Q: What does r²SCAN give for Rh4PtZn4Ge (R-3m, rhombohedral)?
A: The incompressibility is 203 GPa.

Q: What does r²SCAN give for spinel manganese thiochromite?
A: The incompressibility is 88 GPa.

Q: What does r²SCAN+U give for CuNi4O5 (I4/m)?
A: The incompressibility is 207 GPa.

Q: What does r²SCAN give for NaCu2O2 (Pnma, orthorhombic)?
A: The incompressibility is 74 GPa.

Task: estimate the GGA-PBEsol result for zinc orthosilicate phase II.
Answer: incompressibility 143 GPa

Task: estimate the r²SCAN result for Y2BeO4 (I4/mmm, tetragonal).
Answer: incompressibility 202 GPa

Task: estimate the r²SCAN result for MgBe2H6 (C2/c, monoclinic).
Answer: incompressibility 31 GPa

Q: What does GGA-PBEsol give for Co4Pd6Pt4Be (I4/mmm, tetragonal)?
A: The incompressibility is 229 GPa.

Q: What does r²SCAN+rVV10 give for aluminum orthoarsenate (AlAsO4) (I-4, tetragonal)?
A: The incompressibility is 23 GPa.
In experiments on AlAsO4 (trigonal, P3121), the bulk modulus is 36 GPa.

Task: estimate the r²SCAN result for dialuminum triselenide (Al2Se3) (Cc, monoclinic).
Answer: incompressibility 33 GPa

Q: What does r²SCAN give for Ti3Mn4AlH (Pmmm)?
A: The incompressibility is 77 GPa.

Task: estimate the r²SCAN result for FeO2 (P42/mnm).
Answer: incompressibility 139 GPa

Task: estimate the r²SCAN result for aluminium metaborate (AlB3O6) (C2/c, monoclinic).
Answer: incompressibility 238 GPa

Q: What does r²SCAN+rVV10 give for ZnGa2Te4 (I-42m)?
A: The incompressibility is 39 GPa.
As measured, ZnGa2Te4 (alloy, I-42m) has a bulk modulus of 39.8 GPa (295 K, diamond-anvil X-ray diffraction to 12.1 GPa).

Task: estimate the r²SCAN result for Ti4GaN2 (Cmcm).
Answer: incompressibility 195 GPa

Q: What does r²SCAN+U give for LiV3O4 (P4_122, tetragonal)?
A: The incompressibility is 166 GPa.